According to HSE06@PBE, MgCdZn2O4 [Cm, no. 8] has a calculated minimum direct energy gap of 2.364 eV.
At the PBE+U level, TaSbO5 [Pm, no. 6] shows a calculated minimum direct energy gap of 1.854 eV.
According to AM05, HfSiO4 (hafnium silicate) [P-6m2, no. 187] (-1.5% equibiaxial strain in (0001)) has a calculated minimum direct energy gap of 4.908 eV.
At the DFT-HSE06 level, KScHf2O6 [P4/mmm] shows a calculated minimum direct energy gap of 3.528 eV.
According to DFT-r2SCAN, La2SSe2 [P-6m2] (+1.2% biaxial strain in the (10-10) plane) has a calculated minimum direct energy gap of 1.868 eV.
According to HSE06@PBE, CdZnSSe [Pmm2, no. 25] (+2% equibiaxial strain in (010)) has a calculated minimum direct energy gap of 1.739 eV. Experimentally, Cd0.5Zn0.5S0.5Se0.5 (wurtzite, P63mc) has a band gap of 2.43 eV (film, 300 K, optical transmission).
At the HSE06@PBE level, BiCl3 [C2/m] (on the lattice of BiBr3) shows a calculated minimum direct energy gap of 4.113 eV.
At the DFT-HSE06 level, TeBr2 (tellurium dibromide) [P42/mnm, no. 136] shows a calculated minimum direct energy gap of 1.479 eV.
According to HSE06@PBE, a freestanding sheet of MoS3 (molybdenum trisulfide) has a calculated minimum direct energy gap of 1.674 eV.
At the DFT (LDA) level, GeSi3 [P3m1, no. 156] shows a calculated minimum direct energy gap of 0.641 eV.
According to HSEsol, BaSe (barium selenide) [Fm-3m, no. 225] (at the lattice parameters of BaS) has a calculated minimum direct energy gap of 2.719 eV. Measurements on unstrained BaSe (NaCl type, Fm-3m) find a smallest direct gap of 3.66 eV (single crystal, 2 K, direct gap at X point).
At the DFT-PBEsol level, HfZrTi2O8 [C222] shows a calculated minimum direct energy gap of 2.256 eV.